Computed values

Compound  Symmetry  Case  Method  Remark  Result  experiment
monoclinic Ni₇Ta  #12  -  PBEsol+DMFT  -  maximum dynamically screened moment of a d shell in the paramagnetic state 0.264 μB; largest unscreened (instantaneous) d-shell local moment 1.035 μB; ratio of the quasiparticle effective mass to the band mass 1.738  -
tetragonal CdBa₄O₅  #87  -  SCAN+rVV10  -  average electron effective mass 0.42 m₀  -
tetragonal TiTaN  #129  -  HSE12  -  DOS within ~0.2 eV of EF 0.358 states/eV per atom  -
hexagonal Co₂BaGe  #194  under 3 GPa  GGA-PBEsol  -  DOS within ~0.2 eV of EF 1.277 states/eV per atom; spin polarization near the Fermi level -57.03 %; largest on-site spin moment 0.732 μB; magneto-crystalline anisotropy energy per atom (positive values indicate an easy axis) -0.069 meV atom⁻¹; magneto-crystalline anisotropy energy (MAE) per volume (positive values favour an easy axis) -0.572 MJ/m³; orbital magnetic moment of the most magnetic element 0.031 μB  -
orthorhombic Pt₅IrWTa  #38  -  LDA  doubtful: it includes the strain energy of another functional's geometry  formation energy from the elements -0.5 eV/atom  -
cubic Al₄Co₈Nb₃Hf  #221  -  MACE-MPA-0 (machine-learned potential)  -  longitudinal wave velocity of the polycrystalline aggregate 6.099 km s⁻¹; polycrystalline transverse sound velocity 3.023 km s⁻¹; θD from the mean sound velocity 427.9 K  -
trigonal Zn₄CdMgTe₆  #156  -  GGA-PBEsol  -  directional harmonic mean hole mass ⟨1/mh*⟩⁻¹ 0.264 m₀  -
cubic CoRuV₆  #200  +1% [001] uniaxial strain  PET-OMat-S (machine-learned potential)  -  volume 13 Å3/atom  -
monoclinic PuNaKCl₆  #8  biaxial ε∥ = +1%, (001) plane  BEEF-vdW  -  largest on-site spin moment 4.329 μB  -
orthorhombic ordered Ga₀.₅In₀.₅P₀.₅As₀.₅  #25  under 2 GPa  HSE  -  calculated band gap 1.3 eV  -
orthorhombic Ag₄Cu  #71  -  optB86b-vdW  -  calculated band gap 0.0 eV  -
trigonal PbCa₂Br₆  #162  -  PBEsol+D3(BJ)  without LO-TO splitting  maximum zone-center phonon frequency (no LO-TO splitting) 218 cm-1  -
orthorhombic CoFeLa  #74  at the lattice parameters of ScFeCo  GAM  -  DOS within ~0.2 eV of EF 1.262 states/eV per atom; spin polarization near the Fermi level -59.36 %; largest on-site spin moment 2.215 μB  -
trigonal VW₂Se₄Te₂  #156  biaxial ε∥ = -1%, (0001) plane  rVV10  -  lattice parameter a 3.390 angstrom; c-axis length 20.88 angstrom; D_calc 7.908 g/cc; average distance from each atom to its closest neighbor 2.619 angstrom; smallest first-neighbour distance of vanadium 2.693 angstrom; distance from V to its farthest first-shell neighbor 2.696 angstrom  -
orthorhombic FeWNb₆  #38  -  BEEF-vdW  -  calculated band gap 0.0 eV  -
cubic cobalt metal (Co)  #225  -  HSE  -  DOS within ~0.2 eV of EF 0.434 states/eV per atom; spin polarization near the Fermi level -53.88 %; largest on-site spin moment 1.974 μB  Co (cubic close-packed (fcc), nanocrystalline, Fm-3m): ordered moment 1.8 μB (film, 21.6 nm, for Co, 300 K, SQUID magnetometry)
Mo2Ir3Co3  Pm  -  BEEF-vdW  -  DOS within ~0.2 eV of EF 0.776 states/eV per atom; spin polarization near the Fermi level 12.34 %; largest on-site spin moment 0.962 μB  -
PdNiSn2  P4mm  -  HSE  doubtful: it includes the strain energy of another functional's geometry  formation energy from the elements -0.3 eV/atom  -
RhPdAs  P-62m  +1% uniaxial strain along [0001]  r²SCAN  -  DOS within ~0.2 eV of EF 0.266 states/eV per atom; elastic strain energy 0.531 meV atom⁻¹; uniaxial stress σ (positive in tension) 1.287 GPa  -
orthorhombic Sn₂CoZr₄Hf₂  #38  -  HISS  -  DOS within ~0.2 eV of EF 0.494 states/eV per atom  -
tetragonal AlCrF₆  #123  P4/mmm configuration, 67% heteroatomic pairs  HSE  -  D_calc 3.145 g/cc; average distance from each atom to its closest neighbor 1.820 angstrom  -
SrMg2Ti2O7  P1  -  r²SCAN  -  formation energy from the elements -3.3 eV/atom  -
tetragonal V₂MgO₄  #141  under 5 GPa  r²SCAN  -  volume 10 Å3/atom  V2MgO4 (Fd-3m) at ambient pressure: volume 10.66 Å³/atom (diffraction)
monoclinic AgPt₃Hf₄  #6  -  SevenNet-0 (machine-learned potential)  -  bulk modulus 129 GPa  -
YRh2B2C  I4/mmm  at 20 GPa  PBEsol+DMFT  -  calculated band gap 0.0 eV  -
rhombohedral Fe₆C₃N₂  #166  under 4 GPa  PBEsol+DMFT  -  maximum dynamically screened moment of a d shell in the paramagnetic state 0.529 μB; largest unscreened (instantaneous) d-shell local moment 1.915 μB; ratio of the quasiparticle effective mass to the band mass 1.583  -
RhPdP  P4/nmm  on the lattice of RhPdAs  HSE  -  DOS within ~0.2 eV of EF 0.136 states/eV per atom; Voigt–Reuss–Hill shear modulus 42.33 GPa; E_VRH 111.3 GPa; elastic modulus C11 173.6 GPa; elastic modulus C12 98.33 GPa; elastic modulus C13 34.64 GPa  -
hexagonal Ni₅Li  #189  -  LAK  -  DOS within ~0.2 eV of EF 1.106 states/eV per atom; spin polarization near the Fermi level -77.00 %; largest on-site spin moment 0.758 μB  -
trigonal TaLiO₂  #156  P3m1 configuration, 25% heteroatomic pairs  r²SCAN  -  volume 10 Å3/atom  -
trigonal Pb₃Mg₃Se₅Te  #156  -  r²SCAN  -  volume 33 Å3/atom  -
tetragonal Ga₃PAs₂  #119  at the lattice parameters of In₃PAs₂  GGA-PBEsol  -  elastic modulus C44 33.62 GPa; Poisson's ratio νH in the Hill approximation -0.008; longitudinal wave velocity of the polycrystalline aggregate 3.956 km s⁻¹; polycrystalline transverse sound velocity 2.809 km s⁻¹; θD from the mean sound velocity 301.0 K  -
trigonal ordered Sc₄.₅Al₁.₅N  #164  under 8 GPa  MACE-MPA-0 (machine-learned potential)  -  volume 17 Å3/atom  -